First-principles data

As measured, KICl2 (P21/c) has a volume of 33.47 Å³/atom (diffraction). At the PBEsol level, potassium iododichloride (P63/mmc) shows a V/N of 41 Å³/atom.
At the r²SCAN level, lithium gallium disulfide (I-42d) (using the LiInS2 cell parameters) (remark: without LO-TO splitting) shows a highest-frequency Γ mode without LO–TO splitting of 320 cm^-1.
At the optB88-vdW level, MoS6V2 (R-3) (using the MoSn2S6 cell parameters) shows a mean density of states in a window of roughly ±0.2 eV centred on E_F of 0.712 states/eV per atom, a spin polarization near E_F of 99.64 % and a maximum atom-resolved spin moment of 1.703 Bohr magnetons.
According to HSE06, palladosilicide (dipalladium silicide) has a mean density of states in a window of roughly ±0.2 eV centred on E_F of 0.162 states/eV per atom.